Calculated properties

Q: What does r2SCAN+rVV10 give for tetragonal La$_5$RhTe$_4$ (lanthanum rhodium telluride) [P$\bar{4}$2m, no. 111]?
A: The E$_{form}$ is -1.59 eV/atom.

Q: What does DFT-r2SCAN give for hexagonal KGa$_2$Mo$_6$N$_9$ (potassium gallium molybdenum nitride) [P$\bar{6}$c2, no. 188]?
A: The mass density is 6.74 g/cm3, the cohesive energy is 5.14 eV/atom and the DOS at the Fermi level is 0.11 per eV per atom.

Task: estimate the DFT-PBEsol result for orthorhombic Ir-Al compound IrAl$_6$ [Cmcm, no. 63].
Answer: computed energy band gap 0.00 eV

Task: estimate the DFT-r2SCAN result for a neutral Sn vacancy in MgSnI4 [Imma].
Answer: vacancy-induced Δμ$_{tot}$ 0.00 μ_B

Task: estimate the DFT-r2SCAN result for tetragonal LiMg$_3$Ga$_3$Te$_8$ (lithium magnesium gallium telluride) [P$\bar{4}$, no. 81].
Answer: E$_{form}$ -0.75 eV/atom

Q: What does BEEF-vdW, on RPBE's structures give for the (010) surface of orthorhombic Nb$_4$O$_5$ (niobium oxide) [Cmmm, no. 65] (slab: large)?
A: The E$_{ads}$(H) from BEEF-vdW is 0.15 eV.

Task: estimate the the study of adsorption in HSE06 (starting from r2SCAN's structures) result for the tetragonal AgCuZnSiS$_4$ (110) surface [I$\bar{4}$, no. 82] (slab: large).
Answer: adsorption energy E$_{ads}$ of CO calculated with the HSE06 hybrid functional -0.37 eV

Q: What does DFT-r2SCAN give for a H interstitial ($\mathrm{H_{i}}$) in tetragonal Sc$_{10}$RuRhPd$_6$CuHg [P4mm, no. 99]?
A: The binding energy of an extra hydrogen atom to the host lattice is 0.40 eV, the volume change on inserting one H atom is 1.3 Å3 and the Δμ$_{tot}$ of the cell upon incorporation of a single H atom is 0.00 μ_B.

Task: estimate the DFT-HSE06 result for delafossite AgRhO$_2$.
Answer: computed energy band gap 2.11 eV
As measured, it has a band gap of 1.7 eV (powder, diffuse reflectance).

Q: What does DFT-r2SCAN give for body-centered cubic W?
A: The cell volume per atom is 15.9 Å3/atom.
In the lab, it shows a volume of 15.85 Å³/atom (diffraction).

Q: What does r2SCAN+rVV10 give for trigonal FeAsO$_4$ [P3$_1$21, no. 152]?
A: The G is 14 GPa and the modulus of elasticity in tension is 37 GPa.

Task: estimate the DFT-HSE06 result for Ba4Bi2O [I4mm].
Answer: computed direct gap E$_g$^dir 1.11 eV

Task: estimate the DFT-r2SCAN result for rhombohedral Ca$_3$MgSb$_3$ (calcium magnesium antimonide) [R3c, no. 161].
Answer: E$_{form}$ -0.96 eV/atom

Task: estimate the DFT-r2SCAN result for SrNbO3 [Cmcm].
Answer: bulk modulus B$_0$ 179 GPa

Task: estimate the r2SCANh result for orthorhombic Cs$_3$NaCu$_2$Te$_2$S [Cmcm, no. 63].
Answer: cell volume per atom 42.9 Å3/atom

Task: estimate the r2SCAN+rVV10 result for orthorhombic CsCu$_2$NbS$_4$ (cesium copper niobium sulfide) [P222$_1$, no. 17].
Answer: G 16 GPa and modulus of elasticity in tension 40 GPa

Q: What does DFT-r2SCAN give for hexagonal HfBeC (hafnium beryllium carbide) [P6$_3$/mmc, no. 194]?
A: The mass density is 11.04 g/cm3, the cohesive energy is 6.52 eV/atom and the DOS at the Fermi level is 0.105 per eV per atom.

Q: What does DFT-r2SCAN give for the (01-12) surface of Zn2Al [P-3m1]?
A: The E$_{surf}$ is 0.80 J/m².

Task: estimate the DFT-r2SCAN result for hexagonal Sc$_2$NI [P6$_3$/mmc, no. 194].
Answer: E$_{form}$ -1.33 eV/atom

Q: What does DFT (LDA) give for hexagonal Sr-Pt-Bi compound Sr$_5$PtBi$_3$ [P6$_3$/mcm, no. 193] (compare: mixture)?
A: The volume V calculated within the local density approximation (LDA) is 32.32 Å3/atom, the formation energy in the local density approximation is -0.928 eV/atom and the maximum local magnetic moment (LDA) is 0.00 μ_B.

Q: What does DFT-r2SCAN give for orthorhombic Rh-Bi compound RhBi$_3$ [Pnma, no. 62]?
A: The bulk modulus B$_0$ is 41 GPa.

Q: What does DFT-r2SCAN give for CrB-type MnB?
A: The mass density is 6.54 g/cm3, the energy relative to competing phases is 11 meV atom⁻¹, the cohesive energy is 5.17 eV/atom and the DOS at the Fermi level is 0.31 per eV per atom.
In the lab, MnB (Pnma) shows a density of 6.37 g/cm³ (X-ray density).

Task: estimate the r2SCAN+rVV10 result for rhombohedral (C$_2$H$_6$)(S$_{12}$) [R$\bar{3}$m, no. 166].
Answer: total magnetic moment per atom 0.00 μ_B/atom

Q: What does r2SCAN+rVV10 give for trigonal La-Ru-Ir compound La$_2$RuIr$_3$ [P$\bar{3}$m1, no. 164]?
A: The G is 48 GPa and the modulus of elasticity in tension is 132 GPa.